Computed values

Ba5Ag3 intermetallic (Fmmm, no. 69), neutral interstitial He atom (He_i), 32-atom supercell, Ba-rich conditions; MACE-MPA-0 (machine-learned potential); E_form: -0.10 eV
Sn6SiO8 (I-4m2); HSE06; calculated maximum gap around the Fermi energy: 2.190 eV; calculated occupied-unoccupied gap: 2.190 eV
BaCaZn intermetallic (P4/nmm, no. 129), (101) surface plane, 11.1 Å thick layer; GGA-PBEsol; WF: 2.91 eV
Hf2AlC MAX phase (P63/mmc); GGA-PBEsol; compression modulus: 144 GPa
TlHgGaF6 (P312); SevenNet-l3i5 (machine-learned potential); Voigt–Reuss–Hill shear modulus: 8.59 GPa; Young's modulus E in the Hill approximation: 23.41 GPa; elastic constant C11: 60.99 GPa; elastic constant C12: 44.68 GPa; elastic constant C13: 17.48 GPa; elastic constant C33: 24.19 GPa
Pt2S3Se (Cm); WC; calculated band gap Eg: 0.35 eV
Pd5Au4Ag2 intermetallic (P-1, no. 2), (010) surface plane, 4.8 Å thick layer; GGA-PBEsol; surface energy: 1.59 J/m^2
MoPd2 intermetallic (Cmcm, no. 63), (100) surface plane, 8.2 Å thick layer; GGA-PBEsol; surface energy: 2.57 J/m^2
ZnAl4GeN6 (Cm, no. 8); HSE06; calculated maximum gap around the Fermi energy: 4.309 eV; calculated occupied-unoccupied gap: 4.309 eV
BaSr3Sb2O (I4mm, no. 107), (100) surface plane, 9.9 Å thick layer; HISS; CBM depth below vacuum: 2.02 eV
Cs3PtO4 (I4/mmm); r²SCAN; lattice parameter a: 6.813 Å; lattice parameter c: 7.798 Å; density: 6.034 g/cm³; mean nearest-neighbor separation: 2.330 Å; shortest interatomic distance d_min: 1.883 Å
A15 Ti3Ir; PBEsol+DMFT; calculated band gap Eg: 0.00 eV [expt.: band gap = 0 eV (a metal, no gap)]